{"formula": "(1 0 1)-oriented tetragonal CaTi₂Ir₃ surface", "sg": "P4/mmm, tetragonal", "case": "slab thickness = 8.7 Å", "xc": "GGA-PBEsol", "calculated bandgap [eV]": 0.0}
{"formula": "HfIrSn", "case": "(110) surface slab, ~9 Å thick, outermost Ir replaced by Pt", "xc": "HSE", "calculated bandgap [eV]": 0.0}
{"formula": "tetragonal YHf₂Rh₃", "sg": "P4/mmm, tetragonal", "xc": "r2SCAN+SOC", "calculated bandgap [eV]": 0.0}
{"formula": "U2RhC2", "sg": "I4/mmm", "xc": "r²SCAN", "calculated bandgap [eV]": 0.0, "measured": "band gap = 0 eV (a metal, no gap)"}
{"formula": "MnGe2", "sg": "Fmmm", "xc": "HSE12s", "calculated bandgap [eV]": 0.0}
{"formula": "trigonal ZrP₂O₆F₂", "sg": "P-3m1, trigonal", "case": "atomically thin sheet, 3-layer", "xc": "HSE06+D3", "calculated bandgap [eV]": 6.1}
{"formula": "(1 0 0)-oriented tetragonal CaY₂O₂ surface", "sg": "I4/mmm, tetragonal", "case": "slab thickness = 9.7 Å", "xc": "HSE", "calculated bandgap [eV]": 0.0}
{"formula": "tetragonal ZrCr₂Al₄", "sg": "I4/mmm, tetragonal", "xc": "HSE", "calculated bandgap [eV]": 0.0}
{"formula": "(1 0 0)-oriented tetragonal SrGaAlS₄ surface", "sg": "P4/nbm, tetragonal", "case": "slab thickness = 11.0 Å", "xc": "HSE12s+SOC", "calculated bandgap [eV]": 4.0}
{"formula": "PtGaSi", "case": "(101) surface slab, roughly 10 angstroms thick, using the ordered phase's crystallographic axes", "xc": "HSE", "calculated bandgap [eV]": 0.0}
{"formula": "PtPd₃Ag₂", "case": "(001) surface slab, thickness ≈ 8 Å, indices referred to the ordered cell, Au substituted for the outermost Ag", "xc": "HSE", "calculated bandgap [eV]": 0.0}
{"formula": "Pu2O2S", "sg": "P-3m1", "case": "(11-20) surface, 7.6 Å film", "xc": "r²SCAN", "remark": "doubtful: the cell isn't fully relaxed", "calculated bandgap [eV]": 0.0}
{"formula": "monoclinic ScSbSe₂Te", "sg": "Cm, monoclinic", "case": "atomically thin sheet, number of layers: 1", "xc": "HSE06+D3(BJ)", "calculated bandgap [eV]": 1.1}
{"formula": "(0 0 1)-oriented orthorhombic Zr₂TaGe₆ surface", "sg": "C222, orthorhombic", "case": "slab thickness = 13.9 Å", "xc": "HSE", "calculated bandgap [eV]": 0.0}
{"formula": "(1 1 0)-oriented monoclinic CsZnBr₃ surface", "sg": "C2/m, monoclinic", "case": "slab thickness = 7.7 Å", "xc": "TPSS", "calculated bandgap [eV]": 4.2}
{"formula": "cubic Ti₃Si", "sg": "Pm-3n, cubic", "xc": "LDA (VWN)", "calculated bandgap [eV]": 0.0}
{"formula": "BaSrCo4P8", "sg": "P4/mmm", "xc": "LDA", "calculated bandgap [eV]": 0.0}
{"formula": "Hf2Ru", "sg": "P4/mmm", "case": "(110) surface, 4.5 Å film", "xc": "HISS", "calculated bandgap [eV]": 0.0}
{"formula": "monoclinic ordered In₀.₅Al₀.₅Cl₃", "sg": "C2, monoclinic", "case": "atomically thin sheet, 4-layer", "xc": "OFR2", "calculated bandgap [eV]": 4.0}
{"formula": "tetragonal ordered Ta₀.₅Nb₀.₅Cr₂", "sg": "I-4m2, tetragonal", "xc": "AM05", "calculated bandgap [eV]": 0.0}
{"formula": "(1 1 0)-oriented tetragonal ZnBr₂ surface", "sg": "I-42d, tetragonal", "case": "slab thickness = 8.2 Å", "xc": "HSE", "calculated bandgap [eV]": 4.5}
{"formula": "(1 1 0)-oriented tetragonal Pb₄SnS₅ surface", "sg": "I4/m, tetragonal", "case": "slab thickness = 6.6 Å", "xc": "GGA-PBEsol", "calculated bandgap [eV]": 0.8, "measured": "bulk Pb0.8Sn0.2S (alloy, Pnma): band gap = 1.22 eV (295 K, diffuse reflectance)"}
{"formula": "monoclinic ordered Sn₀.₈Ge₀.₂Se₂", "sg": "C2/m, monoclinic", "case": "atomically thin sheet, 2-layer", "xc": "HSE06+D3", "calculated bandgap [eV]": 1.2}
{"formula": "tetragonal Ti₃Ru₂Cu", "sg": "P4/mmm, tetragonal", "xc": "HSEsol", "calculated bandgap [eV]": 0.0}
{"formula": "(1 0 1)-oriented tetragonal RuNi₂Al₃ surface", "sg": "P4/mmm, tetragonal", "case": "slab thickness = 11.2 Å", "xc": "HSE", "calculated bandgap [eV]": 0.0}
{"formula": "(0 0 1)-oriented monoclinic NaRuBi₂O₆ surface", "sg": "P2₁/c, monoclinic", "case": "slab thickness = 16.0 Å", "xc": "PBEsol+DMFT", "remark": "not the ground state", "calculated bandgap [eV]": 0.8}
{"formula": "LiYbPb", "case": "(11-20) surface slab, ~10 Å thick, outermost Li replaced by Na", "xc": "HISS", "calculated bandgap [eV]": 0.0}
{"formula": "(0 1 0)-oriented orthorhombic GeSi₃C₃Sn surface", "sg": "Amm2, orthorhombic", "case": "slab thickness = 17.2 Å", "xc": "HISS", "calculated bandgap [eV]": 0.0}
{"formula": "(1 1 0)-oriented cubic TiRuRhZn surface", "sg": "F-43m, cubic", "case": "slab thickness = 8.5 Å", "xc": "HSE", "calculated bandgap [eV]": 0.0}
{"formula": "(1 1 0)-oriented tetragonal Zr₃Fe surface", "sg": "P4/mmm, tetragonal", "case": "slab thickness = 6.8 Å", "xc": "GGA-PBEsol", "calculated bandgap [eV]": 0.0}
{"formula": "B2NP", "sg": "Pmn21", "case": "(100) surface, 7.2 Å film", "xc": "HISS", "calculated bandgap [eV]": 2.9}
{"formula": "cubic Ca₂RuH₆", "sg": "Fm-3m, cubic", "xc": "rMS-RPBEl", "calculated bandgap [eV]": 2.8}